First-principles data

Task: estimate the MACE-MPA-0 (machine-learned potential) result for trigonal Pt2RhIr3 in P3m1, trigonal (remark: without LO-TO splitting).
Answer: highest phonon wavenumber at q = 0 (without LO–TO splitting) 190 cm^-1

Q: What does PBEsol give for MgHf3C in Pm-3m (remark: without LO-TO splitting)?
A: The highest phonon wavenumber at q = 0 (without LO–TO splitting) is 611 cm^-1.

Experimentally, KCuC2 (P42/mmc) has a highest zone-centre phonon of 1959 cm⁻¹ (powder, Raman).
Task: estimate the PBEsol result for KCuC2 in P4/mmm (remark: without LO-TO splitting).
Answer: highest phonon wavenumber at q = 0 (without LO–TO splitting) 1962 cm^-1

Q: What does rVV10 give for monoclinic AsSeF in P2_1, monoclinic (remark: without LO-TO splitting)?
A: The highest phonon wavenumber at q = 0 (without LO–TO splitting) is 487 cm^-1.

Q: What does EAM (force field) give for tetragonal WZr4 in I4/m, tetragonal (remark: without LO-TO splitting)?
A: The highest phonon wavenumber at q = 0 (without LO–TO splitting) is 207 cm^-1.

Task: estimate the MACE-MPA-0 (machine-learned potential) result for tetragonal In4Ti5Ge in P4/mmm, tetragonal (remark: without LO-TO splitting).
Answer: highest phonon wavenumber at q = 0 (without LO–TO splitting) 240 cm^-1

Q: What does HSE06 give for cubic AlZr7N2 in Fm-3m, cubic (remark: without LO-TO splitting)?
A: The highest phonon wavenumber at q = 0 (without LO–TO splitting) is 513 cm^-1.

Q: What does PET-MAD-S 1.6 (machine-learned potential) give for rhombohedral Ag3RhLi4 in R-3m, rhombohedral (remark: without LO-TO splitting)?
A: The highest phonon wavenumber at q = 0 (without LO–TO splitting) is 429 cm^-1.

Q: What does GFN1-xTB (tight binding) give for orthorhombic In3BP3As in Amm2, orthorhombic (remark: without LO-TO splitting)?
A: The highest phonon wavenumber at q = 0 (without LO–TO splitting) is 515 cm^-1.

Task: estimate the PBEsol result for tetragonal LiBGeS4 in I-4, tetragonal (remark: without LO-TO splitting).
Answer: highest phonon wavenumber at q = 0 (without LO–TO splitting) 670 cm^-1

Task: estimate the PET-MAD-S 1.6 (machine-learned potential) result for trigonal TiLiRbF6 in P312, trigonal (remark: without LO-TO splitting).
Answer: highest phonon wavenumber at q = 0 (without LO–TO splitting) 601 cm^-1

Q: What does SevenNet-l3i5 (machine-learned potential) give for Ga2Si2S5O in Cm (remark: without LO-TO splitting)?
A: The highest phonon wavenumber at q = 0 (without LO–TO splitting) is 675 cm^-1.

Q: What does PBEsol give for rhombohedral NbBaP2 in R-3m, rhombohedral (remark: without LO-TO splitting)?
A: The highest phonon wavenumber at q = 0 (without LO–TO splitting) is 349 cm^-1.

Task: estimate the PET-OMat-S+D3(BJ) (machine-learned potential) result for monoclinic AgLuSSe in C2/m, monoclinic (remark: without LO-TO splitting).
Answer: highest phonon wavenumber at q = 0 (without LO–TO splitting) 264 cm^-1

Q: What does PET-OMAD-S (machine-learned potential) give for trigonal Sn4Mg2CN in P-3m1, trigonal (remark: without LO-TO splitting)?
A: The highest phonon wavenumber at q = 0 (without LO–TO splitting) is 274 cm^-1.

Q: What does MACE-MPA-0 (machine-learned potential) give for tetragonal AlTlSrSe4 in P4/nbm, tetragonal (remark: without LO-TO splitting)?
A: The highest phonon wavenumber at q = 0 (without LO–TO splitting) is 326 cm^-1.